First-principles data

* InPO4 (P3121), +3% shear strain between [1-100] and [11-20]: r²SCAN ΔE vs. the undeformed cell 0.304 meV per atom, shear stress 0.200 GPa
* Ge2OF2 (C2/m), -1.5% biaxial strain in the (001) plane, other dimensions held: HSE06@PBE calculated band gap 4.0 eV
* B2 LuAu: r²SCAN volume 22 Å³ per atom; vs experimental value: volume 21.35 Å³/atom (diffraction)
* GaAlN2 (P3m1, no. 156): PET-OMAD-S (machine-learned potential) frequency of the lowest Γ-point optical mode (negative values denote imaginary frequencies) 173.3 cm-1
* Ba2NbPbO6 (P4/mmm, no. 123): MACE-MPA-0 (machine-learned potential) frequency of the lowest Γ-point optical mode (negative values denote imaginary frequencies) -237.7 cm-1
* Co2PI (R-3m, no. 166): MACE-MPA-0 (machine-learned potential) formation energy -0.1 eV/atom
* SnSiO4 (Pmn21), -1% biaxial strain in the (001) plane: rigid-ion Morse (force field) ΔE vs. the undeformed cell 2.521 meV per atom, mean biaxial stress (tension positive) -4.051 GPa
* Sn3SiO8 (R-3, no. 148): rigid-ion Morse (force field) volume 10 Å³ per atom
* KNa2Cl3 (Immm, no. 71), +3% strain applied along the [100] axis: HSEsol calculated band gap 6.2 eV
* WAl5 (P6322, no. 182): WC volume 15 Å³ per atom
* PdFe2 (P-3m1, no. 164): EAM (force field) volume 13 Å³ per atom
* wurtzite cadmium selenide (P63mc, no. 186), +2.4% (0001) biaxial strain, out-of-plane dimension fixed: bond-order (force field) frequency of the lowest Γ-point optical mode (negative values denote imaginary frequencies) 57.83 cm-1